{"compound": "cobalt indium sulfide (Co₃In₂S₂)", "space_group": "R3̄m", "method": "DFT-PBEsol", "lattice constant a [Å]": 5.237, "lattice constant c [Å]": 13.38, "measured": "a = 5.32, c = 13.68 Å (single crystal, single-crystal XRD)"}
{"compound": "aluminum indium gallium antimonide (AlInGa₂Sb₄)", "space_group": "Pm", "system": "Te-on-Sb substitution (TeSb) (next to 2 Al, 1 Ga and 1 In), 6.25% Te", "method": "DFT-PBE", "lattice constant a [Å]": 6.353, "lattice constant b [Å]": 4.494, "lattice constant c [Å]": 8.962, "mean distance from the doped site to its 4 nearest neighbours [Å]": 2.848, "change in volume per atom [%]": 1.132}